Compound & Space group & Case & experiment & Theory & Remark & Result \\
\hline
wurtzite cadmium selenide & P6$_{3}$mc & - & - & LDA & without LO-TO splitting & maximum zone-center phonon frequency (no LO-TO splitting) 192 cm^-1 \\
Ti$_{2}$Nb$_{3}$N$_{5}$ & P$\bar{6}$m2 & -0.8% biaxial strain in the (0001) plane & - & LDA & - & atomic volume 9.9 Å³/atom \\
AlB2-type TiB2 & P6/mmm & - & - & PW91 & - & mean density of states in a window of roughly ±0.2 eV centred on E$_{F}$ 0.128 states/eV per atom \\
BaZrO2Cl2 & P4mm & at 8 GPa & - & GGA-PBEsol & - & electron effective mass 0.69 m_e \\
CdCrF$_{5}$ & C2/c & - & - & PBE+U & - & atomic volume 14.7 Å³/atom \\
hcp scandium & - & +2.25% biaxial strain in the (10-10) plane & - & WC & - & softest optical mode frequency at q = 0 (negative if unstable) 128.2 cm^-1 \\
HfTa4W2C7 & R3m & +1.5% biaxial strain in the (0001) plane & - & GGA-PBEsol & - & atomic volume 11.1 Å³/atom \\
ZnCdTe$_{2}$ & P$\bar{4}$m2 & +3.6% biaxial strain in the (001) plane, other dimensions held & - & r²SCAN & - & softest optical mode frequency at q = 0 (negative if unstable) 49.42 cm^-1 \\
tungsten disulfide & P$\bar{3}$m1 & - & WS2 (P63/mmc): bulk modulus 61 GPa & PBE+D3(BJ) & - & incompressibility 58 GPa \\
YAlN$_{2}$ & P4/mmm & - & - & GGA-PBEsol & - & crystallographic density D$_{x}$ 5.003 g/cm^3; average nearest-neighbour interatomic distance 2.277 Å; length of lattice vector a 3.239 Å; c 4.554 Å; ⟨d$_{NN}$⟩ (Al site, 6-fold coordination) 2.286 Å \\
Mg$_{2}$CdZn$_{5}$S$_{8}$ & R3m & - & - & GGA-PBE & - & formation energy per atom -0.92 eV per atom \\
germanium selenide & - & nanosheet, +2% biaxial strain in its plane & - & GGA-PBEsol & - & CBM depth below vacuum 3.58 eV \\
Co$_{2}$Ag$_{3}$Ru & P2/m & - & - & PET-OMat-S (machine-learned potential) & - & incompressibility 118 GPa \\
SrTi$_{2}$ZrO$_{6}$ & P4/mmm & - & - & GGA-PBEsol & doubtful & net magnetic moment μ 0.00 μ_B/atom \\
BaSrTi2O6 & R3m & +2% biaxial strain in the (0001) plane, other dimensions held & unstrained Ba0.5Sr0.5TiO3 (alloy, Pm-3m): static permittivity 1077 (RLC bridge at 1 kHz) & GGA-PBEsol & doubtful & static dielectric constant 79.6 \\
PbCdSSe & P3m1 & on the lattice of PbZnSSe & - & GLLB-SC & - & electron effective mass 0.14 m_e \\
VMn$_{2}$O$_{6}$ & Cmce & - & - & PBE+U & - & formation energy per atom -1.77 eV per atom \\
ZrTeO4 & Cmmm & - & - & MACE-MPA-0+D3(BJ) (machine-learned potential) & - & softest optical mode frequency at q = 0 (negative if unstable) -218.0 cm^-1 \\
Mn$_{2}$PCl & R3m & - & - & GGA-PBEsol & - & calculated E$_{g}$ (direct) 0.935 eV \\
CsReSe4 & I41/amd & - & - & r²SCAN & doubtful: it includes the strain energy of another functional's geometry & formation energy per atom -0.54 eV per atom \\
TiVC$_{2}$ & P4/mmm & - & - & MACE-MPA-0 (machine-learned potential) & - & incompressibility 314 GPa \\
ilmenite-type MnNiO$_{3}$ & R$\bar{3}$ & +3% uniaxial strain along [1-100] & unstrained MnNiO3 (R-3): ordered moment 2.2 μB (for Mn, neutron diffraction) & GGA-PBE & not the ground state & highest spin magnetic moment among all atomic sites 2.920 Bohr magnetons; strain energy 6.021 meV atom⁻¹; σ (uniaxial, tension positive) 6.833 GPa \\
SnGe5N8 & R-3m & -1% uniaxial strain along [1-100] & - & GGA-PBE & - & atomic volume 10.8 Å³/atom \\
cassiterite (tin dioxide) & - & +2.4% biaxial strain in the (110) plane & SnO2 (P42/mnm): band gap 3.5 eV (n-type electrode) & GW (G0W0@PBE) & - & calculated electronic band gap 1.62 eV \\
Al5P2As2Sb & I-4m2 & - & - & GGA-PBEsol & - & electron effective mass 0.36 m_e \\
Heusler TiCo2Sn & Fm-3m & - & - & GGA-PBEsol & doubtful & mean density of states in a window of roughly ±0.2 eV centred on E$_{F}$ 0.395 states/eV per atom \\
anatase-type ZrO2 & I41/amd & - & ZrO2 (P21/c): volume 11.74 Å³/atom (diffraction) & GGA-PBEsol & - & atomic volume 14.2 Å³/atom \\
Mg$_{5}$ZnO$_{6}$ & C2/m & +0.75% biaxial strain in the (010) plane & - & GGA-PBE & - & strain energy 1.048 meV atom⁻¹; mean in-plane normal stress in the tension-positive convention 2.578 GPa \\
TiGe$_{3}$ & Pm$\bar{3}$n & - & - & GGA-PBE & - & net magnetic moment μ 0.09 μ_B/atom \\
magnesium titanate & P4mm & - & MgTiO3 (R-3): volume 10.25 Å³/atom (diffraction) & SevenNet-l3i5 (machine-learned potential) & - & atomic volume 12.9 Å³/atom \\
PdSb$_{4}$ & Ccce & - & - & WC & - & mean density of states in a window of roughly ±0.2 eV centred on E$_{F}$ 0.623 states/eV per atom \\
PdNb2Se6 & - & sheet, on the lattice of PdNb2S6 & - & r²SCAN & - & average nearest-neighbour interatomic distance 2.510 Å; distance between the outermost atomic planes 4.020 Å; ⟨d$_{NN}$⟩ (Se site, 3-fold coordination) 2.579 Å \\